Calculated properties

compound	symmetry	functional	volume per atom [A^3/atom]	expt.
TiO(OH)$_2$	Pbam, No. 55	r2SCAN meta-GGA	8.6	-
KAgMgTe$_2$	P3m1, No. 156	r²SCAN+rVV10	31.0	-
Mo$_4$Rh$_3$B$_4$	Fmmm, No. 69	DFT (PBE)	12.1	-
Nb3C2S2	P-3m1	r2SCAN meta-GGA	14.8	-
KY$_2$CuO$_4$	P$\bar{3}$m1, No. 164	r2SCAN meta-GGA	15.7	-
BaGe$_7$P$_{12}$	R$\bar{3}$, No. 148	r2SCAN meta-GGA	21.9	-
CaScB$_4$C$_2$	Immm, No. 71	r2SCAN meta-GGA	10.8	-
Cu$_3$S$_2$	P6$_3$/mmc, No. 194	r2SCAN meta-GGA	16.0	-
CaHfO$_3$	R3c, No. 161	HSE06 hybrid DFT	13.0	-
WAl3B8	R-3m	r2SCAN meta-GGA	8.6	-
KAgBr$_2$	R$\bar{3}$m, No. 166	optB86b-vdW	28.6	-
KSbBr$_2$Cl$_2$	P2/c, No. 13	r²SCAN+rVV10	31.5	-
PbS	I4/m, No. 87	r2SCAN meta-GGA	28.8	PbS (Fm-3m): volume = 26.15 Å³/atom (diffraction)
La$_2$CuSb$_2$	P$\bar{4}$m2, No. 115	r²SCAN+rVV10	28.5	-
Na2Ca2NCl3	P-3m1	r2SCAN meta-GGA	20.1	-
ScNbSn	P63/mmc	r2SCAN meta-GGA	20.4	-
rock salt ZrN	Fm$\bar{3}$m, No. 225	r2SCAN meta-GGA	12.1	volume = 11.99 Å³/atom (diffraction)
Rb$_2$Sn$_2$S$_5$	Cmcm, No. 63	r²SCAN+rVV10	33.0	-
KLiHfTe$_3$	Cmcm, No. 63	r2SCAN meta-GGA	30.3	-
Ti3AuN	Pm-3m	r²SCAN+rVV10	13.8	-
Ir4ZnAl3	Im-3m	DFT (PBEsol)	13.3	-
TaS2	P63/mmc	DFT-LDA	17.8	volume = 19.18 Å³/atom (diffraction)
CaZn$_2$	Imma, No. 74	r2SCAN meta-GGA	20.6	-
12R-PbI2	R-3m	HSE06+D3	40.4	volume = 41.84 Å³/atom (diffraction)